Experiment gives unstrained GaP (F-43m) a volume of 20.24 Å³/atom (diffraction). PET-OMat-S (machine-learned potential) gives wurtzite GaP in P63mc (-1.5% biaxial strain in the (0001) plane) a V/N of 20.4 Å3/atom.
rSCAN gives AlSn in P3m1 a V/N of 22.4 Å3/atom.
GGA-PBEsol gives MgAu2P in Pnma (on the lattice of MgNi2P) a computed VBM–CBM gap of 0.00 eV.
GGA-PBEsol predicts that CsPbBr2I in P4/mmm (-1.6% uniaxial strain along [110]) has a cell parameter a of 5.867 Å, a c of 6.286 Å, a crystallographic density Dx of 4.812 g/cm3, a mean nearest-neighbour distance of 3.207 Å, a minimum first-shell coordination distance d_min of I of 3.143 Å and a distance from iodine to the furthest atom in its first coordination sphere of 3.143 Å.